Simulation summary

- indium(III) antimonide-I: BEEF-vdW volume per atom 37 A^3/atom; vs measured: volume 33.85 Å³/atom (diffraction)
- orthorhombic MgSi (Pnma): GGA-PBEsol volume per atom 19 A^3/atom
- B2 ScRu (Pm-3m): MACE-MPA-0 (machine-learned potential) volume per atom 17 A^3/atom; vs measured: volume 16.43 Å³/atom (diffraction)
- hexagonal PtSiTi (P-62m): LDA volume per atom 14 A^3/atom